With DFT-PBE, we obtain for ordered W0.5Mo0.5S0.25Te1.75 (Pm, #6) a calculated energy gap of 0.64 eV.
With DFT-PBEsol, we obtain for ordered PbZr0.5Ti0.5O3 (I4mm, #107) ((001) biaxial strain, ε = +1.5%) (remark: without LO-TO splitting) a top zone-centre optical mode of 791 cm^-1.
With DFT (LDA), we obtain for B2 GaRu (Pm-3m, #221) (remark: doubtful: it includes the strain energy of another functional's geometry) a formation energy per atom of -0.28 eV atom⁻¹. Experiment gives it a formation enthalpy of -70.8 kJ/mol, or -0.367 eV per atom (give or take 0.024, by direct synthesis calorimetry).
With DFT-PBE, we obtain for ordered Mg0.5Zn0.5O (P3m1, #156) (remark: doubtful: it includes the strain energy of another functional's geometry) an E − E(Pmm2) of -42.57 meV per atom.
With PET-OMat-S (machine-learned potential), we obtain for GeSi2O6 (C2, #5) (-2.25% (100) biaxial strain, out-of-plane dimension fixed) an energy difference ΔE with respect to the unstrained lattice of 4.415 meV per atom and a mean in-plane stress σ∥ (positive = tensile) of -2.393 GPa.
Calculations on CoTe2 (Pa-3) with DFT-PBEsol yield a N(E) within ~0.4 eV of EF of 0.683 states/eV per atom.
With PET-MAD-S 1.6 (machine-learned potential), we obtain for Sc2AlN3 (P-3m1) (+1% uniaxial strain along [11-20]) a cell volume per atom of 10.3 Å3/atom.
Calculations on Zn2Pd2Y3Li (R-3m, #166) with DFT-PBE yield a mass per unit volume of 5.552 g/cc, an average distance from each atom to its closest neighbor of 2.779 Å, a lattice constant a of 4.208 Å, a length of lattice vector c of 36.12 Å and an average distance from the Zn site to its 7 nearest neighbors of 2.602 Å.